DFT-LDA gives BiSb$_3$Te$_6$ (space group R3m, #160) (-3% biaxial strain in the (0001) plane) a mean atomic volume of 31 Å3/atom.
DFT (PBEsol) predicts that B2NP (space group R3m) (remark: without LO-TO splitting) has a highest-frequency Γ mode without LO–TO splitting of 986 cm⁻¹.
DFT (PBE) gives a sheet of MoS2 (-1% biaxial strain in its plane) an E$_{strain}$ of 3.030 meV/atom and an average in-plane stress σ$_{2D}$ (+ tensile, − compressive) of -1.450 N/m.
Experiment gives unstrained Cu (Fm-3m) a band gap of 0 eV (a metal, no gap). DFT (PBEsol) gives fcc copper (-1% biaxial strain in the (001) plane) a calculated energy gap of 0.0 eV.
MACE-MPA-0 (machine-learned potential) gives potassium lanthanum zirconium oxide (KLaZr$_2$O$_6$) (space group P4/mmm, #123) a K$_0$ of 164 GPa.
SCAN gives cubic BiRb$_3$ (+1.5% uniaxial strain along [111], other dimensions held) an E$_{strain}$ of 0.787 meV/atom and a uniaxial stress (+ tensile, − compressive) of 0.382 GPa.
Experimentally, ZrZn2 (Fd-3m) has a volume of 16.86 Å³/atom (diffraction). DFT (PBEsol) gives C15 ZrZn2 (space group Fd-3m) a mean atomic volume of 16 Å3/atom.
DFT (PBEsol) gives Al$_5$As$_4$Sb (space group I$\bar{4}$m2, #119) a mean atomic volume of 24 Å3/atom.
GFN1-xTB (tight binding) predicts that cobalt nickel silicide (CoNi$_4$Si$_{10}$) (space group R$\bar{3}$m, #166) (remark: without LO-TO splitting) has a highest-frequency Γ mode without LO–TO splitting of 342 cm⁻¹.
r2SCAN meta-GGA predicts that cesium indium oxide (CsInO$_2$) (space group P6$_3$/mmc, #194) (at 16 GPa) has an average electron effective mass of 0.35 m_e.
r2SCAN meta-GGA gives lutetium gallium oxide (LuGa$_3$O$_6$) (space group R3, #146) a mean atomic volume of 11 Å3/atom.
PBEsol+D3 gives silver copper sulfide (space group Cmcm, #63) (remark: doubtful: it relaxed to a cell whose proportions differ from the given one's by over 8%) a Hill-averaged shear modulus G$_H$ of 20.19 GPa, a modulus of elasticity (Hill average) of 55.03 GPa, a Voigt-Reuss-Hill Poisson ratio ν$_{VRH}$ of 0.363, a longitudinal sound velocity v$_l$ (polycrystalline) of 3.704 km s⁻¹ and a shear sound speed (polycrystalline) of 1.717 km s⁻¹.
SevenNet-0 (machine-learned potential) predicts that Zr$_4$S$_5$Se$_3$ (space group Cm, #8) has a K$_0$ of 30 GPa.
DFT (PBEsol) gives scandium aluminum nitride (ScAlN$_2$) (space group P4/mmm, #123) a hole effective mass m$_h$* harmonically averaged over directions of 0.271 m_e.
As measured, WO3 (hexagonal, P6/mmm) has a band gap of 2.74 eV (nanostructure, UV-vis diffuse reflectance). DFT (PBE) predicts that hexagonal WO3 (space group P6/mmm) has a calculated energy gap of 0.5 eV.
mBJ gives Au$_2$Rb$_2$I$_5$Cl (space group Cm, #8) (-1% biaxial strain in the (100) plane) a calculated energy gap of 0.5 eV.
r2SCAN+D3(BJ) gives cadmium tin copper oxide (Cd$_2$SnCuO$_4$) (space group P4mm, #99) a DOS near E$_F$ (about ±0.2 eV) of 0.120 states/eV per atom.
As measured, unstrained MoN (P63mc) has a volume of 10.01 Å³/atom (diffraction). DFT (PBE) gives δ-molybdenum mononitride (space group P6$_3$mc, #186) (-2.4% biaxial strain in the (0001) plane) a mean atomic volume of 10 Å3/atom.
DFT (PBEsol) gives HfTiCN (space group P4/mmm, #123) a mean atomic volume of 11 Å3/atom.
In experiments on MoSi2 (I4/mmm), the highest zone-centre phonon is 440 cm⁻¹ (Raman scattering). PET-MAD-S 1.6 (machine-learned potential) gives C40 molybdenum disilicide (remark: without LO-TO splitting) a highest-frequency Γ mode without LO–TO splitting of 402 cm⁻¹.
PBE+D3(BJ) gives Ga$_3$InSe$_3$S (space group P3m1, #156) (+1.5% uniaxial strain along [0001]) a cell length a of 3.789 Å, a c of 16.29 Å, a density ρ of 4.862 g/cc, an average nearest-neighbour interatomic distance of 2.483 Å, a shortest Ga–neighbor distance in the first coordination shell of 2.450 Å and a longest Ga bond length in the first coordination shell of 2.630 Å.
As measured, BaTiO3 (P4mm) has a smallest direct gap of 3.05 eV (298 K, optical absorption). HSE06 hybrid DFT predicts that barium titanate (space group C222$_1$, #20) has a calculated direct gap E$_g$,dir of 3.625 eV.
HSE06@PBE gives Si$_2$O$_3$H$_2$ (space group R$\bar{3}$, #148) (+1.2% uniaxial strain along [0001]) a calculated energy gap of 8.2 eV.
DFT (PBE) predicts that intermetallic Ag$_2$CuSn (space group Pmm2, #25) (+2% biaxial strain in the (010) plane) (remark: doubtful) has an E$_{strain}$ of 4.847 meV/atom.
In the lab, Y (P63/mmc) shows a shear modulus of 26.2 GPa (polycrystal, 298 K) and a Young's modulus of 63.5 GPa (CRC handbook value). DFT (PBEsol) gives fcc Y (space group Fm-3m) a DOS near E$_F$ (about ±0.2 eV) of 1.461 states/eV per atom, an average electron speed at the Fermi level of 3.690 10⁵ m/s, a Hill-averaged shear modulus G$_H$ of 25.20 GPa, a modulus of elasticity (Hill average) of 62.96 GPa, an elastic modulus C$_{11}$ of 62.28 GPa and an elastic modulus C$_{12}$ of 31.65 GPa.
HSE06 hybrid DFT predicts that tantalum vanadium oxide (TaVO$_5$) (space group P2$_1$/m, #11) has a calculated energy gap of 3.0 eV.
GW (G0W0 from PBE) gives LaYO3 (space group P3m1) a calculated energy gap of 5.9 eV.
DFT (PBE) predicts that BaPbZr2O6 (space group Pmm2) has a mean atomic volume of 15 Å3/atom.
Experiment gives PbTiO3 (P4mm) an electronic permittivity of 7 (300 K) and a refractive index of 2.668 (ceramic, at 633 nm). DFT (PBEsol) gives lead titanate (space group Amm2, #38) a lowest optical-branch frequency at the BZ center (negative for an imaginary mode) of 54.19 cm⁻¹, an average electronic part of the relative permittivity of 7.540 and a polarization-averaged long-wavelength refractive index of 2.746.
vdW-DF-cx gives scandium zinc aluminum oxide (ScZnAlO$_4$) (space group R3m, #160) (-1% biaxial strain in the (0001) plane) (remark: doubtful) a hole effective mass m$_h$* harmonically averaged over directions of 1.964 m_e.
DFT (PBEsol) predicts that strontium hafnium titanium oxide (Sr$_3$HfTiO$_7$) (space group I4mm, #107) has a ΔE$_f$ of -3.3 eV/atom.
As measured, SnSe2 (P-3m1) at ambient pressure has a band gap of 1.0 eV. PBE0 predicts that CdI2-type tin diselenide (at 1 GPa) has a calculated energy gap of 1.4 eV.